Experiment gives Cl4Os (Cmmm) a = 7.929, b = 8.326, c = 3.56 Å (experimental cell quoted from Inorg. Chem. 16, on the paper's own axes). Experiment gives unstrained Cl4Os (phase not stated) a density of 4.38 g/cm³ (293 K). orthorhombic Cl4Os (Cmmm) (+1% biaxial strain in the (001) plane) was studied in HSE06+D3, where its length of lattice vector a equals 8.157 Å, its lattice parameter b equals 8.803 Å, its unit-cell parameter c equals 3.582 Å, its volumetric mass density equals 4.287 g/cm3, its ⟨d_NN⟩ equals 2.302 Å and its shortest bond length from Cl to its first coordination sphere equals 2.253 Å.
Within DFT (r2SCAN), orthorhombic Ga4Zr3 (Immm) (-1% biaxial strain in the (001) plane) is found to have a length of lattice vector a of 3.784 Å, a lattice parameter b of 3.871 Å, a unit-cell parameter c of 17.54 Å, a volumetric mass density of 7.144 g/cm3, a ⟨d_NN⟩ of 2.582 Å and a shortest bond length from Zr to its first coordination sphere of 2.800 Å.
tetragonal CuSb2Sn (I-42d) (at 1.5 GPa) was studied in DFT (r2SCAN), where its length of lattice vector a equals 6.139 Å, its unit-cell parameter c equals 12.21 Å, its volumetric mass density equals 6.144 g/cm3, its ⟨d_NN⟩ equals 2.583 Å, its shortest bond length from Sb to its first coordination sphere equals 2.502 Å and its largest Sb–ligand distance in the first coordination shell equals 2.502 Å.
Within DFT (r2SCAN), tetragonal Al3CoCu8Ti4 (P4/mmm) (at 16 GPa) is found to have a length of lattice vector a of 2.797 Å, a unit-cell parameter c of 24.93 Å, a volumetric mass density of 7.149 g/cm3, a ⟨d_NN⟩ of 2.474 Å, a shortest bond length from Co to its first coordination sphere of 2.379 Å and a largest Co–ligand distance in the first coordination shell of 2.379 Å.
orthorhombic Cs2Cu2Te4Zr (C222) was studied in hybrid DFT (HSE06), where its length of lattice vector a equals 6.287 Å, its lattice parameter b equals 15.72 Å, its unit-cell parameter c equals 6.337 Å, its volumetric mass density equals 5.274 g/cm3 and its ⟨d_NN⟩ equals 2.962 Å.
Within r2SCAN+D3(BJ), monoclinic C18H8N4S2 (C2/m) (at 1 GPa) is found to have a length of lattice vector a of 9.219 Å, a lattice parameter b of 17.02 Å, a unit-cell parameter c of 4.049 Å, a volumetric mass density of 1.800 g/cm3, a ⟨d_NN⟩ of 1.243 Å and an average distance from the S site to the atoms in its nearest-neighbour shell of 1.662 Å.
Within DFT (r2SCAN), hexagonal Ga3Mg3Ni2Pd (P-6) (-1% uniaxial strain along [11-20]) is found to have a length of lattice vector a of 7.170 Å, a unit-cell parameter c of 3.030 Å, a volumetric mass density of 6.263 g/cm3, a ⟨d_NN⟩ of 2.572 Å, a shortest bond length from Ga to its first coordination sphere of 2.495 Å and a largest Ga–ligand distance in the first coordination shell of 3.030 Å.
tetragonal HfO6TaZr (I4mm) was studied in DFT (r2SCAN), where its length of lattice vector a equals 3.573 Å, its unit-cell parameter c equals 14.99 Å, its volumetric mass density equals 9.487 g/cm3 and its ⟨d_NN⟩ equals 2.164 Å.
Within DFT (r2SCAN), monoclinic ordered BaIrAl3.5In0.5 (P2/m) is found to have a length of lattice vector a of 7.865 Å, a lattice parameter b of 4.137 Å, a unit-cell parameter c of 8.255 Å, a volumetric mass density of 5.969 g/cm3, a ⟨d_NN⟩ of 2.689 Å and a lattice parameter β (conventional cell) of 94.13 deg.
tetragonal Pb4S2SnTe3 (I4mm) (+1.6% biaxial strain in the (001) plane) was studied in hybrid DFT (HSE06), where its length of lattice vector a equals 4.528 Å, its unit-cell parameter c equals 31.47 Å, its volumetric mass density equals 7.178 g/cm3, its ⟨d_NN⟩ equals 2.951 Å, its shortest bond length from Te to its first coordination sphere equals 3.080 Å and its largest Te–ligand distance in the first coordination shell equals 3.611 Å.
Within DFT (r2SCAN), orthorhombic Ag3AlS4 (Fmm2) is found to have a length of lattice vector a of 7.908 Å, a lattice parameter b of 7.916 Å, a unit-cell parameter c of 11.23 Å, a volumetric mass density of 4.526 g/cm3 and a ⟨d_NN⟩ of 2.339 Å.
Within DFT (r2SCAN), triclinic Mo2NiW2 (P1) (+1.5% biaxial strain in the (001) plane) is found to have a length of lattice vector a of 3.252 Å, a lattice parameter b of 5.007 Å, a unit-cell parameter c of 5.164 Å, a volumetric mass density of 13.60 g/cm3, a ⟨d_NN⟩ of 2.655 Å and a shortest bond length from W to its first coordination sphere of 2.649 Å.